DFT results

According to r2SCAN, Sr5HgSi2 [I4/mcm, No. 140] has a density of 4.21 g/cm³, an energy above the lowest-energy combination of other phases of 21 meV/atom, a cohesive energy E_c of 2.82 eV/atom and a total DOS at the Fermi energy of 0.73 per eV per atom.
According to r²SCAN+U, BaY2CoO5 [P21/c, No. 14] (temperature: 300) has a four-phonon scattering fraction for heat-carrying modes at 300 K from the Boltzmann transport equation with r2SCAN+U of 6.7 % and a Λ_50 (r2SCAN+U phonon BTE, 300 K) of 26.0 nm.
In the lab, Cd0.2Zn0.8Se (alloy, zincblende, F-43m) shows a band gap of 2.37 eV (film, 300 K, spectroscopic ellipsometry). According to HSEsol, CdZn4Se5 [I-4] has a computed minimum direct energy gap of 2.12 eV, a computed fundamental gap including spin–orbit effects of 1.98 eV, a density of 5.47 g/cm³ and an energy above the lowest-energy combination of other phases of 5 meV/atom.
According to HSE06, CaTiF6 [Fm-3m] has a computed minimum direct energy gap of 7.08 eV.
At the r²SCAN+rVV10 level, TiTe4 [P4/mcc, No. 124] shows a density of 6.34 g/cm³, an energy above the lowest-energy combination of other phases of 24 meV/atom, a cohesive energy E_c of 3.46 eV/atom and a total DOS at the Fermi energy of 0.29 per eV per atom.
At the Boltzmann equation in r²SCAN+rVV10 level, ordered CuTe0.5S0.5 [P-4m2, No. 115] shows a wave-like tunneling fraction of the lattice thermal conductivity at 300 K from the Boltzmann transport equation with r2SCAN of 1.18 % and an average frequency-normalised phonon broadening at 300 K from r2SCAN including dispersion interactions of 2.1 %.
According to r2SCAN, CrFeAs2 [Pnnm] has a formation energy of -0.21 eV/atom.
According to r2SCAN, Nb2V2C3 [C2/m, No. 12] has a formation energy of -0.66 eV/atom.